First-principles data

Calculations on Ge-site Sc in MnGaGe in P4/nmm (1 in 8) with r2SCAN+rVV10 yield a density of states N(E) averaged over approximately EF ± 0.4 eV of 0.486 states/eV per atom, a spin polarisation in the vicinity of the Fermi level of -21.85 %, a net spin magnetic moment per cell of 25.17 μ_B and a maximum local spin moment of 3.427 μ_B.
With DFT (PBEsol), we obtain for the neutral Ti vacancy in TiAu4Zn3 in P4/mmm (32-atom cell) a density of states N(E) averaged over approximately EF ± 0.4 eV of 0.496 states/eV per atom.
With hybrid DFT (HSE06), we obtain for Y-site Ca in YCuO3 in Pnma (1 in 8) (remark: doubtful: a missing or small moment may come from starting with too little spin, or none) a calculated energy separation between the highest filled and lowest empty states of 0.000 eV.
With DFT (PBEsol), we obtain for CoNi2Sb in P4/mmm a single-crystal elastic constant C33 of 313.6 GPa, a single-crystal elastic constant C44 of 103.6 GPa and a Poisson's ratio (Voigt–Reuss–Hill average) of 0.299.
With r2SCAN+rVV10, we obtain for Y3Cu4Zn2 in C2/m (remark: doubtful: it includes the strain energy of another functional's geometry) a ΔEf of -0.30 eV per atom.
Calculations on Co-site Ni in full-Heusler MnCo2Al (25% Ni) with hybrid DFT (HSE06) (remark: doubtful: the cell isn't fully relaxed) yield a density of states N(E) averaged over approximately EF ± 0.4 eV of 0.409 states/eV per atom, a spin polarisation in the vicinity of the Fermi level of -35.07 %, a net spin magnetic moment per cell of 12.02 μ_B and a maximum local spin moment of 3.828 μ_B.
With r2SCAN+rVV10, we obtain for the neutral Na vacancy (site 1 of 2) in Na2NiPbO4 in P2/m (32-atom cell, from the pure elements) (remark: doubtful: it includes the strain energy of another functional's geometry) a ΔEf of 3.20 eV.
With vdW-DF3-opt1, we obtain for a sheet of Hf3S2Se3Te in Cm (2 layers) (remark: doubtful) a conduction band minimum below the vacuum level of 5.07 eV.
Calculations on a neutral Sb vacancy (next to 4 Ga) in Ga2Al3Sb5 in I-4m2 (30-atom cell, from the pure elements) with DFT (PBEsol) yield a ΔEf of 2.81 eV.
Calculations on the (110) surface of ZnSe in P42/mnm (12.1 Å film) with HSEsol (remark: doubtful: the cell's symmetry or starting geometry may have kept it from a lower structure) yield an ionization energy of 5.14 eV. When ZnSe (F-43m) is measured, the ionisation energy is 6.82 eV ((110) face).
Calculations on Ta5VMo4 in P4/mmm with hybrid DFT (HSE06) yield a density of states N(E) averaged over approximately EF ± 0.2 eV of 0.764 states/eV per atom.
Calculations on Si-site Sn in Sc3SiC in Pm-3m (1 in 7) with DFT (r2SCAN) yield a density of states N(E) averaged over approximately EF ± 0.4 eV of 0.427 states/eV per atom.
Calculations on a V3WRu2(0 1 0) slab in Cmmm (19.1 Å film) with optPBE-vdW (remark: doubtful: it includes the strain energy of another functional's geometry) yield a surface energy of 2.92 J/m^2.
Calculations on AuAsTe4 in C2/m with HSE12s yield a calculated VBM–CBM gap of 0.00 eV.
Calculations on Au-site Pd in Ba2AuAg3Sn4 in P-4m2 (1 in 4) with DFT (r2SCAN) yield a unit cell dimension a of 4.844 Å, a lattice constant c of 11.37 Å, an average distance from the dopant site to its 4 nearest neighbors of 2.715 Å and a volume change per atom of -0.327 %.
With HISS, we obtain for a La2H5(1 1 0) slab in I41/amd (7.8 Å film) (remark: doubtful: it includes the strain energy of another functional's geometry) a surface energy of 0.87 J/m^2.